cubic ReO3: calculated and measured properties

Debye temperature
- expt.: 576.1 K (cubic, single crystal, 293 K, from elastic constants, from Hill average of single-crystal elastic constants, resonance)
- expt.: 544 K (ReO3 type, single crystal, 78 K, from elastic constants)
- expt.: 544.8 K (cubic, single crystal, 300 K, from elastic constants, from Hill average of single-crystal elastic constants, ultrasonic pulse)
- expt.: 327 K (cubic ReO3 type, calorimetric, specific heat)
- calculated, PET-OMAD-S (machine-learned potential): 595.3 K
- calculated, SG4: 594.1 K
- calculated, r2SCAN+SOC: 606.2 K
- calculated, DFT (PBEsol): 590.9 K
- calculated, DFT (r2SCAN): 598.3 K
- calculated, PET-MAD-S 1.6 (machine-learned potential): 590.4 K
- calculated, DFT (PBE): 586.1 K
- calculated, optB88-vdW: 587.1 K

Resistivity at 300 K
- expt.: 10 μΩ cm (300 K)
- expt.: 6.95 μΩ cm (300 K)
- calculated, DFT (PBEsol): 5.159 μΩ cm
- calculated, DFT (r2SCAN): 5.95 μΩ cm
- calculated, the Boltzmann equation for a metal (on r2SCAN's electron-phonon coupling, with PBEsol's spin-orbit correction): 6.43 μΩ cm

Shear modulus
- expt.: 110.4 GPa (cubic, 300 K, Hill average from single-crystal elastic constants, ultrasonic pulse)
- expt.: 125.76 GPa (cubic, 293 K, Hill average from single-crystal elastic constants, resonance)
- calculated, DFT (r2SCAN): 138 GPa
- calculated, PET-OMAD-S (machine-learned potential): 132.9 GPa
- calculated, SG4: 131.3 GPa
- calculated, optB88-vdW: 128.7 GPa
- calculated, PET-MAD-S 1.6 (machine-learned potential): 130.5 GPa
- calculated, r2SCAN+SOC: 137.6 GPa
- calculated, DFT (PBEsol): 129.8 GPa
- calculated, DFT (PBE): 127.8 GPa